DFT results

crystal, space group, case, theory, result, observed
W4Se5S3, Cm, +1.5% uniaxial strain along [010], PET-OMAD-S+D3(BJ) (machine-learned potential), "energy relative to the unstrained cell 2.645 meV/atom; uniaxial stress, positive in tension 3.111 GPa", -
Au2AgCu2In2, C2/m, -, DFT (r2SCAN), density of states within about 0.2 eV of the Fermi level 0.251 states/eV per atom, -
wolframite indium niobate, -, uniaxial strain ∥ [010]: +1.5%, DFT (PBEsol), volume 12.1 Å³/atom, unstrained InNbO4 (P2/c): volume = 11.96 Å³/atom (diffraction)
Ge₃Se₂Te, P3m1, -, rev-vdW-DF2, computed band gap 0.51 eV, -